With PET-OMat-S (machine-learned potential), we obtain for TaNbAs2 (Imm2) a lowest optical phonon at the zone centre (negative if imaginary) of 130.9 cm⁻¹.

With PBEsol, we obtain for orthorhombic Ga<sub>2</sub>In<sub>3</sub>P<sub>4</sub>As (Imm2) a calculated smallest direct gap of 0.515 eV.

With GW (G0W0 from LDA), we obtain for wurtzite gallium monophosphide a calculated band gap of 2.09 eV. Experimentally, GaP (wurtzite, P63mc) has a band gap of 2.13 eV (nanostructure, 4 K).

Calculations on rhombohedral NbHfCN (R3m) with vdW-DF-cx yield a density of states within about 0.2 eV of the Fermi level of 0.335 states/eV per atom and a mean Fermi velocity of 6.610 10⁵ m/s.

Calculations on monoclinic Ge<sub>2</sub>N<sub>2</sub>O (Cc) ([010] axis strained uniaxially by -0.5%) with PBEsol yield an electron effective mass of 0.31 electron masses.

With r2SCAN, we obtain for cubic trivanadium silicide (remark: without LO-TO splitting) a highest zone-center phonon of 350 cm⁻¹.

Calculations on monoclinic W<sub>2</sub>NbCN<sub>2</sub> (Cm) with PBEsol yield a lattice constant a of 7.566 Å, a lattice constant b of 2.897 Å, a lattice constant c of 5.777 Å, a density of 13.43 g/cm³, a mean distance to the nearest neighbour of 2.168 Å and a β of the conventional cell of 102.2 °.

Calculations on rhombohedral ordered W<sub>0.5</sub>Mo<sub>0.5</sub>S<sub>2</sub> (R3m) ((0001) biaxial strain, ε = +1%) with PBE+D3(BJ) yield a lattice constant a of 3.185 Å, a lattice constant c of 35.89 Å, a density of 6.445 g/cm³, a mean distance to the nearest neighbour of 2.410 Å, a shortest distance from S to its first shell of neighbours of 2.406 Å and a longest distance from S to its first shell of neighbours of 2.414 Å.